Calculated properties

HSE06 hybrid DFT predicts that LiAgB2O4 (I-4) has a volume of 8.5 Å³ per atom.

MACE-MPA-0 (machine-learned potential) predicts that MnP-type nickel germanide ((001) plane strained biaxially by -2%) has a volume of 13.5 Å³ per atom. When unstrained NiGe (Pnma) is measured, the volume is 13.40 Å³/atom (diffraction).

HISS+SOC predicts that VRh (P4/mmm) has a volume of 13.1 Å³ per atom. Measurements on it find a volume of 13.58 Å³/atom (diffraction).

DFT (PBEsol) predicts that Ge3Sn (C2/m) has a volume of 25.7 Å³ per atom.

HISS+SOC gives MgAu2Sn (Fm-3m) a volume of 19.2 Å³ per atom.

Stillinger-Weber (force field) gives Cd2HgSeS2 (Imm2) a volume of 25.9 Å³ per atom.

AM05 predicts that Hg2SnGeP4 (I-4) has a volume of 23.8 Å³ per atom.

MACE-MPA-0 (machine-learned potential) predicts that Pd2PtSn4 (C2/m) has a volume of 21.2 Å³ per atom.

DFT (PBEsol) gives CaSnTe2 (P4/mmm) a volume of 31.3 Å³ per atom.

r2SCAN meta-GGA gives Sn4CGe3 (P-4m2) a volume of 25.2 Å³ per atom.

optPBE-vdW gives InSnS3 (P-31m) a volume of 25.9 Å³ per atom.

MACE-MPA-0 (machine-learned potential) gives TaPd2In (P4/mmm) a volume of 17.3 Å³ per atom.

DFT (PBEsol) gives Pb6S2Se3Te (P2/m) a volume of 28.2 Å³ per atom.

DFT-LDA predicts that Tl2At3 (I4_1/amd) has a volume of 38.7 Å³ per atom.

r2SCAN+SOC predicts that Ru2Cu2Zn3Cd (Fmmm) ((001) plane strained biaxially by +2%) has a volume of 14.0 Å³ per atom.

HISS predicts that Pb2CaMoO6 (C2/m) has a volume of 14.0 Å³ per atom.

r2SCAN-L predicts that cesium hexachloroniobate(V) (CsNbCl6) (R-3) (at p = 2 GPa) has a volume of 25.9 Å³ per atom.

optB88-vdW gives CdSnS2 (P4/mmm) a volume of 22.7 Å³ per atom.

r2SCAN meta-GGA predicts that Rb3ICl2F6 (C2/m) has a volume of 26.8 Å³ per atom.

DFT (PBEsol) gives LiSnAs (R-3m) a volume of 21.7 Å³ per atom.

MACE-MPA-0 (machine-learned potential) gives V2Ir3Sn (P4/mmm) a volume of 15.1 Å³ per atom.

PET-OMAD-S (machine-learned potential) predicts that Cd3Hg3Se2TeS3 (Cm) has a volume of 27.6 Å³ per atom.

r2SCAN meta-GGA gives Si4C3Ge (P-43m) a volume of 12.6 Å³ per atom.

HSEsol gives MnCo (Pmma) ((001) plane strained biaxially by +0.5%) a volume of 9.7 Å³ per atom.